compound	symmetry	case	method	remark	result	lab value
CoCuAl2	R3m	+3% (10-10) biaxial strain	PBE	-	density of states within about 0.2 eV of the Fermi level 0.765 states/eV per atom; mean Fermi velocity 3.123 10⁵ m/s; spin polarisation near the Fermi level -46.52 %; largest spin moment on one atom 1.148 μB; energy relative to the unstrained cell 11.31 meV/atom; mean in-plane stress, positive in tension 4.380 GPa	-
Hf2ZrTiO8	Pmm2	at 4.5 GPa	PBEsol	-	hole mass (harmonic mean over directions) 1.617 m_e	-
corundum-type indium(III) oxide	-	+2.4% (0001) biaxial strain	PET-OMAD-S+D3(BJ) (machine-learned potential)	-	volume 12.8 Å³ per atom	unstrained In2O3 (R-3c): volume 12.61 Å³/atom (diffraction)
TaNbCo3Cu3	P-6m2	+2.4% (11-20) biaxial strain	PBEsol	-	volume 12.5 Å³ per atom	-
indium(III) phosphide (InP)	-	[111] axis strained uniaxially by +2%	PBEsol	-	hole mass (harmonic mean over directions) 0.101 m_e; energy relative to the unstrained cell 3.334 meV/atom; uniaxial stress, positive in tension 2.133 GPa	unstrained InP (F-43m): hole mass 0.64 m_e
BaPSe3	P21/c	[001] axis strained uniaxially by +1.6%	PBEsol	-	computed smallest direct gap 2.135 eV	-
molybdenum mononitride (MoN)	P63mc	-	rVV10	-	density of states within about 0.2 eV of the Fermi level 0.702 states/eV per atom	-
TaNb2SbO10	Pm	-	r2SCAN	doubtful	mean distance to the nearest neighbour 1.894 Å	-